Computed values

When MgCN2 (R-3m) is calculated with WC, the volume is 10.9 Å3/atom.
We ran AM05 on the Ni-In-Sn compound Ni3In2Sn (No. 191) and found that its volume is 16.7 Å3/atom.
We ran DFT (PBEsol) on potassium hexafluoroosmate(V) (KOsF6) (No. 166) and found that its volume is 15.7 Å3/atom. In the lab, KOsF6 (R-3) shows a volume of 15.14 Å³/atom (diffraction).
We ran LAK on barium platinum hydride (Ba2PtH4) (No. 139) and found that its volume is 18.4 Å3/atom.
We ran EAM (force field) on the Au-Cu compound Au7Cu (No. 225) and found that its volume is 16.4 Å3/atom.
We ran r2SCAN meta-GGA on the Zn-Ru-Ga compound Zn2RuGa3 (No. 166) and found that its volume is 15.6 Å3/atom.
We ran DFT (PBEsol) on the Ru-Pt-Al compound RuPt2Al3 (No. 123) and found that its volume is 13.8 Å3/atom.
When the Ti-Mo-Au compound Ti2MoAu (No. 123) is calculated with PET-OMAD-S (machine-learned potential), the volume is 15.8 Å3/atom.
We ran r2SCAN meta-GGA on Ta2MoSi (P42/mmc) and found that its volume is 15.8 Å3/atom.
We ran HSE06 hybrid DFT on TiS2 (P42/mnm) (at 4 GPa) and found that its volume is 18.7 Å3/atom. Measurements on TiS2 (C2/m) at ambient pressure find a volume of 39.12 Å³/atom (diffraction).
We ran r2SCAN meta-GGA on cerium tin oxide (CeSnO4) (No. 123) and found that its volume is 12.2 Å3/atom.
We ran PET-MAD-S 1.6 (machine-learned potential) on RaCd2P2 (P-3m1) and found that its volume is 27.2 Å3/atom.
We ran r2SCAN meta-GGA on the Ni-Sn compound NiSn4 (No. 139) and found that its volume is 23.7 Å3/atom.
When ordered Ga0.8Al0.2P0.4As0.6 (No. 160) ((0001)-plane biaxial strain: +1.5%) is calculated with HSE06 hybrid DFT, the volume is 22.4 Å3/atom.
We ran DFT (PBEsol) on cesium yttrium cadmium iodide (CsYCdI6) (No. 149) and found that its volume is 48.6 Å3/atom.
We ran HSE06 hybrid DFT on Rh3CuAl4 (P4/mmm) and found that its volume is 13.1 Å3/atom.
We ran rev-vdW-DF2 on ordered In0.5Al0.5As0.25P0.75 (No. 156) and found that its volume is 23.8 Å3/atom.
We ran PET-OMat-S (machine-learned potential) on ordered Ge0.4Si0.6 (No. 160) and found that its volume is 21.6 Å3/atom.
We ran PBEsol+D3(BJ) on RbSnSb (R3m) and found that its volume is 35.8 Å3/atom.
We ran HSE06 hybrid DFT on the Ca-Ag-Au compound Ca2Ag3Au (No. 166) and found that its volume is 22.5 Å3/atom.
We ran DFT (PBEsol) on ordered AlAs0.25Sb0.75 (No. 156) and found that its volume is 27.7 Å3/atom.
When alpha-lithium metagallate is calculated with DFT (PBEsol), the volume is 8.8 Å3/atom. As measured, LiGaO2 (Pna21) has a volume of 10.75 Å³/atom (diffraction).
When 2H-copper(I) aluminate ((10-10)-plane biaxial strain: +1.6%) is calculated with DFT (PBEsol), the volume is 10.2 Å3/atom. In the lab, unstrained CuAlO2 (P63/mmc) shows a volume of 9.99 Å³/atom (diffraction).
When LaSb2B2N (No. 139) is calculated with DFT (PBEsol), the volume is 17.9 Å3/atom.